DFT results

Li3Ag3Sn2 (Pmm2), -2% biaxial strain in the (001) plane
functional: DFT-PBEsol
a: 4.602 Å
b-axis length: 5.848 Å
unit cell dimension c: 5.054 Å
mass density: 7.103 g/cm³
average nearest-neighbour interatomic distance: 2.817 Å
shortest center-to-vertex distance in the Li coordination polyhedron: 2.800 Å

ThSbSe (P4/nmm, #129)
functional: AM05
cell volume per atom: 25.8 Å^3/atom

La3YTi4O12 (Im-3m, #229)
functional: DFT-PBEsol
near-Fermi-level density of states (DOS, window half-width ≈ 0.4 eV): 0.388 states/eV per atom

Co4FePt3 (I4/mmm, #139), under biaxial strain of +3% in the (001) plane, other dimensions fixed
functional: DFT-PBEsol
average nearest-neighbour interatomic distance: 2.632 Å
shortest center-to-vertex distance in the Fe coordination polyhedron: 2.632 Å
longest Fe bond length in the first coordination shell: 2.703 Å

ScAlN2 (P3m1, #156)
functional: DFT-PBEsol
a: 3.327 Å
unit cell dimension c: 5.118 Å
mass density: 3.383 g/cm³
average nearest-neighbour interatomic distance: 1.940 Å

NiIn2TiO6 (P-6m2, #187)
functional: DFT-PBEsol
near-Fermi-level density of states (DOS, window half-width ≈ 0.2 eV): 0.146 states/eV per atom

ScZn2Se3F (P-6m2, #187), under 8 GPa pressure
functional: PET-OMAD-S (machine-learned potential)
cell volume per atom: 15.9 Å^3/atom

TiGe3O8 (Immm, #71)
functional: DFT-PBE
remark: without LO-TO splitting
ω_max(Γ): 795 cm^-1

zinc-blende CdTe (F-43m)
functional: DFT-PBE
cell volume per atom: 35.9 Å^3/atom
experimental value: volume 34.01 Å³/atom (diffraction)

Zr3NiSi4 (Pm)
functional: DFT-PBEsol
near-Fermi-level density of states (DOS, window half-width ≈ 0.2 eV): 0.535 states/eV per atom

Ag2InSbO5 (P4mm, #99)
functional: PET-OMAD-S (machine-learned potential)
cell volume per atom: 14.5 Å^3/atom

YScV2O6 (P-3m1), no spin
functional: DFT-r2SCAN
remark: doubtful: it includes the strain energy of another functional's geometry
energy relative to the solution obtained from ferromagnetic initial spins: 683.1 meV per V atom

fluorite titania (Fm-3m, #225)
functional: DFT-PBE
remark: without LO-TO splitting
ω_max(Γ): 565 cm^-1
experimental value: TiO2 (rutile, P42/mnm): highest zone-centre phonon 826 cm⁻¹ (Raman-active B2g mode)

In2GaAlO6 (Cm)
functional: HSE06@PBE
theoretical E_g (direct): 2.965 eV

Lu4O3Te3 (Cm, #8)
functional: DFT-PBE
d_avg (Te site to first-shell neighbours): 3.044 Å

NbMnIrNi (Pmm2), +1% uniaxial strain along [100]
functional: DFT-PBEsol
magnetic moment per atom: 0.00 μB/atom

NbPtS4 (P2/m, #10), under 2 GPa pressure
functional: GFN1-xTB (tight binding)
near-Fermi-level density of states (DOS, window half-width ≈ 0.2 eV): 0.851 states/eV per atom

Y2InN3 (I4/mmm, #139)
functional: PET-OMat-S (machine-learned potential)
single-crystal elastic constant C44: 101.7 GPa

rock-salt lead(II) selenide (Fm-3m, #225)
functional: DFT-HSE06
theoretical E_g (direct): 0.733 eV
experimental value: smallest direct gap 0.29 eV (rocksalt, 300 K)

TaW (Cmme, #67)
functional: optB88-vdW
near-Fermi-level density of states (DOS, window half-width ≈ 0.2 eV): 0.712 states/eV per atom
avg. Fermi velocity v_F: 5.841 10⁵ m/s

rubidium auride (Pm-3m, #221), +0.75% (001) biaxial strain
functional: DFT-PBE
mean electronic dielectric constant ε_∞: 5.219

TaNbNi2Al4 (Cm, #8), +0.75% (001) biaxial strain
functional: DFT-PBEsol
a: 8.994 Å
b-axis length: 3.793 Å
unit cell dimension c: 7.505 Å
mass density: 7.152 g/cm³
average nearest-neighbour interatomic distance: 2.644 Å
shortest center-to-vertex distance in the Ni coordination polyhedron: 2.603 Å

carbon dioxide (P6422, #181)
functional: DFT-r2SCAN
theoretical E_gap: 6.94 eV

ScGaAl2O6 (R3), R3 order with 50% unlike pairs
functional: DFT-PBE
remark: doubtful: it includes the strain energy of another functional's geometry
formation energy from the elements: -2.76 eV/atom